First-principles data

## TiPtSi (No. 216), +1% uniaxial strain along [001], other dimensions held
DFT (r2SCAN) results
calculated energy band gap: 1.1 eV

## rocksalt SrS, +3% uniaxial strain along [001], other dimensions held
PBEsol+D3(BJ) results
calculated energy band gap: 2.2 eV
observed: unstrained SrS (rock salt, Fm-3m): band gap = 4.3 eV (indirect)

## CdZnSe2 (No. 156), +3% shear strain between [1-100] and [0001]
HSE06@PBE results
calculated energy band gap: 1.6 eV
observed: unstrained CdZnSe2 (alloy, F-43m): band gap = 2.1 eV (experimental value quoted from Adachi's 2009 compilation)

## Pb2ZrTiO6 (No. 99), -2.4% biaxial strain in the (001) plane
hybrid DFT (HSE06) results
calculated energy band gap: 3.0 eV